compound & symmetry & case & method & remark & result & measured \\
\hline
NbMo$_5$N$_6$ & No. 164 & - & PBE & - & density 8.932 g/cm³; mean distance to the nearest neighbour 2.182 Å; lattice constant a 2.869 Å; lattice constant c 17.13 Å; mean distance from the Nb site to its 6 nearest neighbours 2.220 Å & - \\
PdCoNi$_6$ & No. 166 & - & SevenNet-l3i5 (machine-learned potential) & - & formation energy 0.11 eV per atom & - \\
Pt3Pb2TeS & R3m & -1.5% uniaxial strain along [0001] & PET-OMAD-S (machine-learned potential) & doubtful: it relaxed to a cell whose proportions differ from the given one's by over 8% & volume 21.9 Å³ per atom & - \\
Y$_2$Ag$_5$Al & No. 166 & - & PW91 & - & density of states within about 0.2 eV of the Fermi level 0.579 states/eV per atom & - \\
TiCrN2 & P3m1 & - & PBE & - & theoretical band gap 0.00 eV & - \\
WMoN$_2$ & No. 44 & +1% axial strain in the [010] direction & PBEsol & - & density of states within about 0.2 eV of the Fermi level 0.434 states/eV per atom; energy relative to the unstrained cell 2.104 meV/atom; uniaxial stress, positive in tension 6.689 GPa & - \\
InGa$_4$P$_5$ & No. 119 & - & LAK & - & volume 22.1 Å³ per atom & - \\
SnS & No. 194 & - & r²SCAN & - & density of states within about 0.2 eV of the Fermi level 0.156 states/eV per atom; mean Fermi velocity 5.836 10⁵ m/s & - \\
TiMoSi & No. 189 & - & PBEsol & - & volume 14.7 Å³ per atom & - \\
rock-salt GeS & Fm-3m & - & PBE & - & volume 19.9 Å³ per atom & GeS (Pnma): volume 20.54 Å³/atom (diffraction) \\
Mn$_2$CoPdNi$_{12}$ & No. 139 & - & PBEsol & - & density of states within about 0.4 eV of the Fermi level 1.297 states/eV per atom; spin polarisation near the Fermi level -33.40 %; largest spin moment on one atom 3.137 μB & - \\
Hf2TiSnS8 & - & sheet & PBEsol & - & electron affinity 5.80 eV & - \\
Ti$_2$N$_2$O & No. 36 & -1% axial strain in the [100] direction & PBEsol & doubtful: the k-points may have missed a band edge, or a crossing of bands & mean electron effective mass 0.91 electron masses & - \\
GeSb$_2$STe$_3$ & - & two-dimensional crystal, uniaxial ε = +1.6% along the shortest lattice translation & PBEsol & doubtful & electron affinity 4.38 eV & - \\
GaAlSb$_2$ & No. 8 & +2% isotropic strain within the (001) plane & PET-OMAD-S (machine-learned potential) & - & volume 23.3 Å³ per atom & - \\
TiNbN$_2$ & No. 123 & - & PBE & - & formation energy -1.37 eV per atom & - \\
Zr$_5$CuPb$_3$ & No. 193 & +1% isotropic strain within the (0001) plane & MACE-MPA-0 (machine-learned potential) & - & energy relative to the unstrained cell 3.479 meV/atom; mean in-plane stress, positive in tension 2.467 GPa & - \\
ZnSnN$_2$ & No. 187 & - & optB88-vdW & - & density of states within about 0.2 eV of the Fermi level 0.300 states/eV per atom & - \\
TaCrMo$_2$N$_4$ & No. 187 & -1.5% axial strain in the [11$\bar{2}$0] direction & PBEsol & - & mean transverse strain 0.344 % & - \\
CaNi$_2$P$_2$ & No. 139 & +2.4% axial strain in the [001] direction & PBE & - & volume 14.5 Å³ per atom & - \\
Sc$_3$TiO$_6$ & No. 189 & - & HSEsol & - & theoretical band gap 0.00 eV & - \\
P2S3 & C2/m & - & PBE+D3(BJ) & - & lattice constant a 12.61 Å; lattice constant b 3.372 Å; lattice constant c 8.784 Å; density 2.814 g/cm³; mean distance to the nearest neighbour 2.187 Å; β of the conventional cell 92.56 ° & - \\
VSi$_2$ & No. 70 & - & PBE & - & lattice constant a 4.546 Å; lattice constant b 8.025 Å; lattice constant c 8.410 Å; density 4.637 g/cm³; mean distance to the nearest neighbour 2.470 Å & VSi2 (C40, P6222): density 4.63 g/cm³ \\
Eu$_3$PtPd$_6$B$_2$ & No. 166 & - & PBE+U & - & largest spin moment on one atom 6.750 μB & - \\